Calculated properties

[EAM (force field)] L10 NiFe (space group P4/mmm), Cmmm starting structure: volume per atom = 10 Å³/atom; vs expt.: volume 11.49 Å³/atom (diffraction)
[GGA-PBEsol] Rb2PbO2 (space group P2_12_12_1): volume per atom = 25 Å³/atom
[GGA-PBEsol] Hf2GeTiO8 (space group P-4m2): volume per atom = 10 Å³/atom
[SevenNet-l3i5 (machine-learned potential)] Ni4GeSi3 (space group Pm), +2.4% biaxial strain in the (010) plane: volume per atom = 13 Å³/atom
[GGA-PBE] CsK3Hg4Sb4 (space group P2/m): volume per atom = 38 Å³/atom
[revPBE] platinum: volume per atom = 16 Å³/atom; vs expt.: volume 15.09 Å³/atom (diffraction)
[DFT-LDA] Sn5S3Te2 (space group I4/mmm): volume per atom = 26 Å³/atom
[GGA-PBEsol] Y2Mn2Se7 (space group Fd-3m) (remark: not the ground state): volume per atom = 23 Å³/atom
[PET-OMAD-S (machine-learned potential)] Ag2NiSn (space group P4/nmm): volume per atom = 16 Å³/atom
[GGA-PBEsol] Zr2GeSiO8 (space group I-4): volume per atom = 10 Å³/atom
[LAK] MoWO6 (space group P4mm), (001) plane strained biaxially by +1.5%: volume per atom = 15 Å³/atom
[GGA-PBEsol] nickel(II) sulfide (space group Fm-3m): volume per atom = 13 Å³/atom; vs expt.: NiS (R3m): volume 14.02 Å³/atom (diffraction)